DFT results

Bi2HgSi in P3m1, pressurized to 3 GPa
functional: GGA-PBEsol
lattice parameter along the a axis: 4.432 Å
lattice constant c: 7.467 Å
mass per unit volume: 8.454 g/cm³
⟨d_NN⟩: 2.684 Å
min. Hg–1NN distance: 2.766 Å
distance from Hg to its farthest first-shell neighbor: 2.828 Å

PbZrO3 in Amm2, +2% biaxial strain in the (001) plane
functional: GGA-PBEsol
lattice parameter along the a axis: 4.197 Å
b-axis lattice constant: 5.978 Å
lattice constant c: 5.886 Å
mass per unit volume: 7.789 g/cm³
⟨d_NN⟩: 2.106 Å
min. Zr–1NN distance: 2.025 Å
observed: PbZrO3 (Amm2): a = 4.134, b = 5.89, c = 5.897 Å (diffraction, on the paper's own axes); unstrained PbZrO3 (Pbam): density 8.3 g/cm³

ordered Ge0.75Si0.25 in Cm, (001) in-plane biaxial strain of +1.5%
functional: GGA-PBEsol
lattice parameter along the a axis: 13.36 Å
b-axis lattice constant: 4.040 Å
lattice constant c: 11.15 Å
mass per unit volume: 4.509 g/cm³
⟨d_NN⟩: 2.427 Å
min. Ge–1NN distance: 2.413 Å

C2GeTi in P63mc, pressurized to 6 GPa
functional: GGA-PBE
lattice parameter along the a axis: 3.252 Å
lattice constant c: 10.82 Å
mass per unit volume: 4.843 g/cm³
⟨d_NN⟩: 1.994 Å
average nearest-neighbor distance at the 4-coordinate Ti site: 2.021 Å

Pb4Zn2SeTe5 in Pm
functional: GGA-PBE
lattice parameter along the a axis: 7.774 Å
b-axis lattice constant: 4.460 Å
lattice constant c: 12.33 Å
mass per unit volume: 6.710 g/cm³
⟨d_NN⟩: 2.848 Å
β angle of the conventional unit cell: 104.0 degrees

Ba2Ca2Cu3HgO8 in P4/mmm
functional: GGA-PBEsol
lattice parameter along the a axis: 3.836 Å
lattice constant c: 15.87 Å
mass per unit volume: 6.213 g/cm³
⟨d_NN⟩: 2.098 Å
min. Ca–1NN distance: 2.465 Å
distance from Ca to its farthest first-shell neighbor: 2.483 Å
observed: a = 3.857, c = 15.7 Å

Fe4MnO8 in C2/m
functional: PBE+U
lattice parameter along the a axis: 10.28 Å
b-axis lattice constant: 6.005 Å
lattice constant c: 6.331 Å
β angle of the conventional unit cell: 125.9 degrees

Sr2TiNbO6 in I4/m, +3% biaxial strain in the (001) plane
functional: GGA-PBEsol
lattice parameter along the a axis: 5.747 Å
lattice constant c: 7.812 Å
mass per unit volume: 5.304 g/cm³
⟨d_NN⟩: 2.149 Å
min. Ti–1NN distance: 1.935 Å
distance from Ti to its farthest first-shell neighbor: 2.029 Å

IrNi3Ru4 in Fmm2, (010) in-plane biaxial strain of -1%
functional: GGA-PBEsol
lattice parameter along the a axis: 5.211 Å
b-axis lattice constant: 8.344 Å
lattice constant c: 9.056 Å
mass per unit volume: 13.03 g/cm³
⟨d_NN⟩: 2.560 Å
min. Ir–1NN distance: 2.590 Å

ordered Cd0.5Zn0.5WO4 in P2, (010) in-plane biaxial strain of -1.5%
functional: GGA-PBEsol
lattice parameter along the a axis: 4.765 Å
b-axis lattice constant: 5.953 Å
lattice constant c: 4.929 Å
mass per unit volume: 7.998 g/cm³
⟨d_NN⟩: 1.889 Å
min. Zn–1NN distance: 2.034 Å

Mo2S4Se2V, ultrathin sheet
functional: GGA-PBEsol
lattice parameter along the a axis: 3.188 Å
b-axis lattice constant: 16.59 Å
⟨d_NN⟩: 2.386 Å
separation of the outermost nuclei along the surface normal: 3.258 Å

ordered Hf0.75Ti0.25O2 in C222
functional: GGA-PBEsol
lattice parameter along the a axis: 5.541 Å
b-axis lattice constant: 10.28 Å
lattice constant c: 5.547 Å
mass per unit volume: 7.480 g/cm³
⟨d_NN⟩: 1.999 Å

RuCo4 in I4/mmm, at 3 GPa
functional: GGA-PBE
lattice parameter along the a axis: 2.547 Å
lattice constant c: 17.45 Å
mass per unit volume: 9.883 g/cm³
⟨d_NN⟩: 2.479 Å
average nearest-neighbor distance at the 12-coordinate Co site: 2.510 Å

ordered Ga0.5Al0.5N in P3m1
functional: GGA-PBE
lattice parameter along the a axis: 3.174 Å
lattice constant c: 15.43 Å
mass per unit volume: 4.615 g/cm³
⟨d_NN⟩: 1.925 Å
min. Al–1NN distance: 1.909 Å
distance from Al to its farthest first-shell neighbor: 1.924 Å

Pt2AuAg in C2/m
functional: GGA-PBEsol
lattice parameter along the a axis: 9.518 Å
b-axis lattice constant: 2.787 Å
lattice constant c: 4.821 Å
mass per unit volume: 18.31 g/cm³
⟨d_NN⟩: 2.783 Å
β angle of the conventional unit cell: 99.76 degrees

ordered Ba0.5Sr0.5TiO3 in Amm2, (010) in-plane biaxial strain of -1%
functional: GGA-PBEsol
lattice parameter along the a axis: 7.768 Å
b-axis lattice constant: 5.616 Å
lattice constant c: 5.545 Å
mass per unit volume: 5.720 g/cm³
⟨d_NN⟩: 2.061 Å
min. Ti–1NN distance: 1.890 Å

CdSnSSe in P4/mmm, at 2 GPa
functional: GGA-PBE
lattice parameter along the a axis: 4.074 Å
lattice constant c: 5.637 Å
mass per unit volume: 6.072 g/cm³
⟨d_NN⟩: 2.818 Å
min. Sn–1NN distance: 2.818 Å
distance from Sn to its farthest first-shell neighbor: 2.881 Å

Fe2MoNiO6 in R3
functional: PBE+U
lattice parameter along the a axis: 5.253 Å
lattice constant c: 13.89 Å

CrGeLiO4 in Pnma
functional: PBE+U
lattice parameter along the a axis: 10.40 Å
b-axis lattice constant: 5.792 Å
lattice constant c: 4.931 Å

GeInScSe4 in I-4m2, (001) in-plane biaxial strain of +2%
functional: GGA-PBEsol
lattice parameter along the a axis: 5.583 Å
lattice constant c: 10.85 Å
mass per unit volume: 5.387 g/cm³
⟨d_NN⟩: 2.682 Å
min. Sc–1NN distance: 2.666 Å
distance from Sc to its farthest first-shell neighbor: 2.792 Å

FLiNi5O5 in P4/mmm
functional: PBE+U
lattice parameter along the a axis: 2.962 Å
lattice constant c: 12.67 Å

ordered Cd0.5Zn0.5Te in P3m1
functional: GGA-PBEsol
lattice parameter along the a axis: 4.422 Å
lattice constant c: 14.66 Å
mass per unit volume: 5.794 g/cm³
⟨d_NN⟩: 2.693 Å

ordered NaTa0.5Nb0.5O3 in R3, (0001) in-plane biaxial strain of +1%
functional: GGA-PBE
lattice parameter along the a axis: 5.430 Å
lattice constant c: 15.79 Å
mass per unit volume: 5.137 g/cm³
⟨d_NN⟩: 2.014 Å
min. Nb–1NN distance: 1.913 Å
distance from Nb to its farthest first-shell neighbor: 2.142 Å

Nb2O9Pb4 in P-3m1, pressurized to 8 GPa
functional: r²SCAN
lattice parameter along the a axis: 5.697 Å
lattice constant c: 7.883 Å
mass per unit volume: 8.684 g/cm³
⟨d_NN⟩: 2.094 Å
min. Nb–1NN distance: 1.848 Å
distance from Nb to its farthest first-shell neighbor: 1.848 Å

CuSn2Zn3 in Pmm2
functional: GGA-PBEsol
lattice parameter along the a axis: 2.902 Å
b-axis lattice constant: 6.255 Å
lattice constant c: 6.160 Å
mass per unit volume: 7.381 g/cm³
⟨d_NN⟩: 2.575 Å
min. Cu–1NN distance: 2.430 Å

Ca7La in P-6m2, (0001) in-plane biaxial strain of -3%
functional: r²SCAN
lattice parameter along the a axis: 7.607 Å
lattice constant c: 6.449 Å
mass per unit volume: 2.155 g/cm³
⟨d_NN⟩: 3.786 Å
min. La–1NN distance: 3.803 Å
distance from La to its farthest first-shell neighbor: 3.887 Å

F10Ni3Pb2 in C2/m
functional: PBE+U
lattice parameter along the a axis: 18.63 Å
b-axis lattice constant: 5.935 Å
lattice constant c: 7.697 Å
β angle of the conventional unit cell: 111.3 degrees

In3AlP3As in Pm
functional: GGA-PBE
lattice parameter along the a axis: 6.828 Å
b-axis lattice constant: 4.169 Å
lattice constant c: 7.201 Å
mass per unit volume: 4.369 g/cm³
⟨d_NN⟩: 2.491 Å
β angle of the conventional unit cell: 90.10 degrees

La2S6W in R-3, pressurized to 1.5 GPa
functional: GGA-PBE
lattice parameter along the a axis: 6.792 Å
lattice constant c: 14.74 Å
mass per unit volume: 5.531 g/cm³
⟨d_NN⟩: 2.486 Å
min. La–1NN distance: 2.846 Å
distance from La to its farthest first-shell neighbor: 3.248 Å

AlAsIn2Sb2 in Imm2
functional: GGA-PBE
lattice parameter along the a axis: 4.471 Å
b-axis lattice constant: 4.511 Å
lattice constant c: 18.95 Å
mass per unit volume: 4.996 g/cm³
⟨d_NN⟩: 2.706 Å
min. As–1NN distance: 2.577 Å

CoO2Zn in P3m1
functional: GGA-PBEsol
lattice parameter along the a axis: 3.187 Å
lattice constant c: 15.68 Å
mass per unit volume: 5.646 g/cm³
⟨d_NN⟩: 1.948 Å
min. Co–1NN distance: 1.926 Å
distance from Co to its farthest first-shell neighbor: 1.965 Å

Cu2O7V2 in C2/m
functional: GGA-PBE
lattice parameter along the a axis: 8.697 Å
b-axis lattice constant: 8.325 Å
lattice constant c: 5.415 Å
mass per unit volume: 3.295 g/cm³
⟨d_NN⟩: 1.750 Å
β angle of the conventional unit cell: 118.8 degrees
observed: Cu2O7V2 (β (ziesite), C2/c): density 3.869 g/cm³ (calculated from X-ray cell)